| formula | symmetry | observed | theory | result |
|---|---|---|---|---|
| Al₄CuPd₂ | R-3m | - | mBEEF | near-Fermi-level density of states (DOS, window half-width ≈ 0.2 eV) 0.289 states/eV per atom |
| Sc2VPO8 | Amm2 | ScV0.5P0.5O4 (alloy, I41/amd): band gap = 3.46 eV (295 K, diffuse reflectance) | r²SCAN | theoretical E_gap 3.47 eV |